DFT results

compound	space group	system	functional	remark	result	expt.
Mg4RhPd2Au	R-3m	V_Au^{0}, 32-atom supercell, referenced to the pure elements	BLYP	doubtful: it includes the strain energy of another functional's geometry	E_f 0.91 eV	-
TiSe2	R-3m	sheet, 3 ML	r²SCAN+D3(BJ)	-	density of electronic states g(E) within roughly 0.2 eV on either side of the Fermi level 0.232 states/eV per atom	-
Ge2SeTe	Pmc2_1	sheet, 3 ML	HSE06	doubtful: the cells may differ in a second way, such as a distortion that only some of them made, so their differences needn't come from the stated change	theoretical minimum direct band gap 0.656 eV	-
Mo4S2Se3Te3	P1	Sb_Te (site 2 of 3), sublattice concentration 1/6	HSE06+D3(BJ)	doubtful: it includes the strain energy of another functional's geometry	energy of substitution 1.26 eV	-
HfTa3Si2	Fmm2	-	r2SCAN	-	density of electronic states g(E) within roughly 0.4 eV on either side of the Fermi level 0.513 states/eV per atom	-
LaAuO3	P21/m	Mg substituting for Au, 1 in 6	PBEsol	-	energy of substitution -3.10 eV	-
Ta2Ru3IrAl2(110) slab	P4mm	4.3 Å slab	r2SCAN	-	average nearest-neighbor distance ⟨d_NN⟩ 2.574 Å; vertical distance between the film's topmost and bottommost nuclei 2.283 Å; shortest interatomic distance d_min 2.550 Å	-
ScHfZr2	Pnma	-	r²SCAN+rVV10+SOC	-	density of electronic states g(E) within roughly 0.4 eV on either side of the Fermi level 0.929 states/eV per atom	-
chalcopyrite CuInTe2	-	Ta_In, sublattice concentration 1/8	r2SCAN	-	net spin magnetic moment per cell 2 Bohr magnetons; largest local magnetic moment (spin contribution) 1.265 Bohr magnetons	-
NbNi2Sn	-	(110) film, ~11 Å thick, outermost Sn replaced by Ge	r2SCAN	-	density of electronic states g(E) within roughly 0.2 eV on either side of the Fermi level 0.584 states/eV per atom	-
Cr	Im-3m	-	HSE06	-	density of electronic states g(E) within roughly 0.4 eV on either side of the Fermi level 0.439 states/eV per atom	-
Pu	Fddd	-	PBEsol+SOC	doubtful: it relaxed to a cell whose proportions differ from the given one's by over 8%	cell volume per atom 16.9 Å³/atom	Pu (P21/m): volume = 20.03 Å³/atom (diffraction)
RbMgCrBr6	-	(11-20) film, ~10 Å thick, outermost Br replaced by Cl	r2SCAN	-	ionization potential (IP) 6.84 eV	-
MgCoGa2(010) slab	P2_1/c	3.6 Å slab	LDA	doubtful	WF 4.43 eV	-
Nb4ZnC2P	P-6m2	-	PBEsol	-	density of electronic states g(E) within roughly 0.4 eV on either side of the Fermi level 0.329 states/eV per atom	-
Ti7FeCo5	Cm	-	PBEsol	-	enthalpy of formation -0.36 eV/atom	-